Calculated properties

hafnium silicon telluride, two-dimensional structure, +1% equibiaxial in-plane strain / SevenNet-0 (machine-learned potential) / energy difference ΔE with respect to the unstrained lattice: 1.792 meV/atom / mean in-plane 2D stress (positive = tensile): 1.262 N/m
Hg3Pb2SiCl18, sheet / PBEsol+D3(BJ) / enthalpy of formation: -0.86 eV per atom
rhombohedral Ge1 Mg2 O6 Ti1 (R3), uniaxial strain ∥ [0001]: +1.6% / SCAN / average electron effective mass: 1.51 m₀
cinnabar mercury telluride, at 0.5 GPa / AM05 / volume per atom: 30.1 Å^3/atom; vs experiment: HgTe (F-43m) at ambient pressure: volume 33.85 Å³/atom (diffraction)
tetragonal bismuth scandate (P4mm), at 8 GPa / GLLB-SC / calculated band gap Eg: 3.04 eV
trigonal As2 Ga3 P1 (P3m1) / PBEsol+D3(BJ) / elastic stiffness coefficient c33: 154.9 GPa / elastic stiffness coefficient c44: 40.35 GPa / Poisson's ratio (Voigt–Reuss–Hill average): 0.250 / empirical Vickers hardness estimate: 6.945 GPa / longitudinal wave velocity of the polycrystalline aggregate: 5.260 km/s / polycrystalline shear wave velocity: 3.037 km/s
trigonal Al1 Co1 Pt1 (P3m1) / r²SCAN+rVV10 / electronic DOS in a window of about ±0.2 eV centered on the Fermi energy: 0.792 states/eV per atom / average band velocity magnitude at EF: 3.184 10⁵ m/s / spin polarisation of the electronic states near the Fermi level: -42.86 % / maximum local spin moment: 1.577 μ_B
MnCdTe2 (P-3m1) / RPBE / magnetic moment per atom: 1.24 Bohr magnetons per atom
ordered CdS0.5Se0.25Te0.25, two-dimensional structure / HSE (remark: doubtful: the step to a band edge, which was taken from another method's bands, may not hold here) / work function Φ: 4.38 eV
defect chalcopyrite CdIn2Te4 (I-4) / HSE06@PBE / calculated direct gap Eg,dir: 1.399 eV; vs experiment: smallest direct gap 1.25 eV
ZrWS2 (Pmm2), -1% uniaxial strain along [010] / GGA-PBE / d_max from S to its first coordination shell: 2.584 Å / strain averaged over the two transverse directions: 0.356 %
monoclinic S2 Se2 Sn1 Zr1 (Cm), ε_biax = -2.4% in the (100) plane / PBE+D3(BJ) / electronic DOS in a window of about ±0.2 eV centered on the Fermi energy: 0.159 states/eV per atom / energy difference ΔE with respect to the unstrained lattice: 10.27 meV/atom / mean in-plane stress (negative in compression): -2.935 GPa